First-principles data

When a neutral O monovacancy in In2Mo3O12 (indium molybdate) (space group Pbcn) is calculated with HSE06, the M_tot(with vacancy) − M_tot(pristine) is 0.00 Bohr magnetons. In experiments on Cu2SiS3 (Cc), the band gap is 2.56 eV (powder). We ran r²SCAN on monoclinic Cu2SiS3 and found that its computed band-gap energy is 0.98 eV.